PBE+U predicts that Co2ZrO4 (P41, tetragonal) has a mean atomic volume of 12 Å³/atom.
Experiment gives unstrained Sr5Si3 (I4/mcm) a volume of 32.17 Å³/atom (298 K, diffraction). PET-OMat-S (machine-learned potential) predicts that Sr5Si3 (I4/mcm, tetragonal) (under biaxial strain of +1% in the (001) plane) has a mean atomic volume of 33 Å³/atom.
PBE predicts that TiCoGa5 (P4/mmm, tetragonal) has a mean atomic volume of 15 Å³/atom.
PET-OMat-S (machine-learned potential) predicts that YScSi2O7 (C2) (-1.5% biaxial strain in the (001) plane) has a mean atomic volume of 12 Å³/atom.